{"formula": "Ru4HfNbSi4", "sg": "P4/mmm", "xc": "BLYP", "formation energy from the elements [eV atom⁻¹]": -0.4}
{"formula": "Co7Fe", "sg": "No. 69", "xc": "PBE", "formation energy from the elements [eV atom⁻¹]": 0.0}
{"formula": "AuCu3Sb4", "sg": "No. 10", "xc": "r2SCAN", "remark": "doubtful: it includes the strain energy of another functional's geometry", "formation energy from the elements [eV atom⁻¹]": 0.0}
{"formula": "cubic CdF2", "xc": "PBEsol+D3(BJ)", "formation energy from the elements [eV atom⁻¹]": -2.3, "experiment": "formation enthalpy = -700.4 kJ/mol (C1 (fluorite), 298.15 K)"}
{"formula": "Co4HfSc", "sg": "No. 216", "xc": "PET-OMat-S (machine-learned potential)", "formation energy from the elements [eV atom⁻¹]": -0.4}
{"formula": "Ga2In3P6Sc", "sg": "No. 8", "xc": "PET-OMAD-S+D3(BJ) (machine-learned potential)", "formation energy from the elements [eV atom⁻¹]": -0.3}
{"formula": "O6SnSr2Ti", "sg": "No. 123", "xc": "PBE", "formation energy from the elements [eV atom⁻¹]": -2.7}
{"formula": "In4P2AsSb", "sg": "R3m", "xc": "PBE", "formation energy from the elements [eV atom⁻¹]": -0.2}
{"formula": "rock-salt ZnS", "sg": "Fm-3m", "xc": "r2SCAN", "formation energy from the elements [eV atom⁻¹]": -0.7, "experiment": "ZnS (F-43m): formation enthalpy = -206.1 kJ/mol"}
{"formula": "W2SSeTe2", "sg": "P3m1", "xc": "LDA", "remark": "doubtful: it includes the strain energy of another functional's geometry", "formation energy from the elements [eV atom⁻¹]": -0.4}
{"formula": "β-Sb2Te3", "xc": "LDA", "formation energy from the elements [eV atom⁻¹]": -0.1, "experiment": "Sb2Te3 (rhombohedral, R-3m): formation enthalpy = -56.5 kJ/mol (298 K)"}
{"formula": "CoNa4O8P2", "sg": "No. 2", "xc": "PBE+U", "formation energy from the elements [eV atom⁻¹]": -2.4}
{"formula": "NiPtW2", "sg": "No. 25", "xc": "PBEsol", "formation energy from the elements [eV atom⁻¹]": -0.1}
{"formula": "HfO4V", "sg": "No. 119", "case": "F222 before optimization", "xc": "LDA", "formation energy from the elements [eV atom⁻¹]": -3.3}
{"formula": "CN3NbTa3", "sg": "No. 8", "xc": "r2SCAN", "formation energy from the elements [eV atom⁻¹]": -0.7}
{"formula": "ordered Sn1.5Si1.5N4", "sg": "No. 6", "xc": "PET-OMat-S (machine-learned potential)", "formation energy from the elements [eV atom⁻¹]": -0.3}
{"formula": "Ag3Cu3GaSb", "sg": "No. 160", "xc": "PET-OMat-S (machine-learned potential)", "formation energy from the elements [eV atom⁻¹]": 0.1}
{"formula": "CsFeO8W2", "sg": "No. 165", "xc": "PBE+U", "formation energy from the elements [eV atom⁻¹]": -2.1}
{"formula": "ordered CdS0.25Se0.75", "sg": "No. 6", "xc": "LDA", "remark": "doubtful: it includes the strain energy of another functional's geometry", "formation energy from the elements [eV atom⁻¹]": -0.6}
{"formula": "F2Rb4Se2Sr", "sg": "No. 123", "xc": "PBEsol+D3(BJ)", "remark": "doubtful: it includes the strain energy of another functional's geometry", "formation energy from the elements [eV atom⁻¹]": -1.6}
{"formula": "RuCu3", "sg": "Pmmm", "xc": "MS2", "remark": "doubtful: it includes the strain energy of another functional's geometry", "formation energy from the elements [eV atom⁻¹]": 0.2}
{"formula": "Al3C3Sc", "sg": "No. 194", "xc": "PBE", "formation energy from the elements [eV atom⁻¹]": -0.4}
{"formula": "ScY", "sg": "No. 166", "xc": "PBE", "formation energy from the elements [eV atom⁻¹]": 0.1}
{"formula": "FeSe", "sg": "No. 129", "xc": "PET-OMat-S (machine-learned potential)", "remark": "not the ground state; doubtful: it includes the strain energy of another functional's geometry", "formation energy from the elements [eV atom⁻¹]": -0.3, "experiment": "formation enthalpy = -75.3 kJ/mol (298 K)"}
{"formula": "BaO6SnTi2", "sg": "No. 107", "xc": "MACE-MPA-0+D3(BJ) (machine-learned potential)", "remark": "doubtful: it relaxed to a cell whose proportions differ from the given one's by over 8%", "formation energy from the elements [eV atom⁻¹]": -2.9}
{"formula": "LaCrGe2", "sg": "Cmcm", "xc": "PBE", "remark": "doubtful: it includes the strain energy of another functional's geometry", "formation energy from the elements [eV atom⁻¹]": -0.4}
{"formula": "Fe5NaO18Ta4", "sg": "No. 8", "xc": "PBE+U", "formation energy from the elements [eV atom⁻¹]": -2.5}
{"formula": "MnPb4ReSr2", "sg": "No. 119", "xc": "r²SCAN+rVV10", "remark": "doubtful: it includes the strain energy of another functional's geometry", "formation energy from the elements [eV atom⁻¹]": 0.0}
{"formula": "CuGaS2", "sg": "No. 156", "xc": "PBE", "formation energy from the elements [eV atom⁻¹]": -0.5}
{"formula": "Hf6C5", "sg": "C2/m", "xc": "PBEsol+SOC", "remark": "doubtful: it includes the strain energy of another functional's geometry", "formation energy from the elements [eV atom⁻¹]": -1.0}
{"formula": "ordered In0.5Ga0.5P", "sg": "No. 38", "xc": "PBE", "formation energy from the elements [eV atom⁻¹]": -0.3}
{"formula": "CFNaO3Zn", "sg": "No. 187", "xc": "LDA", "formation energy from the elements [eV atom⁻¹]": -1.9}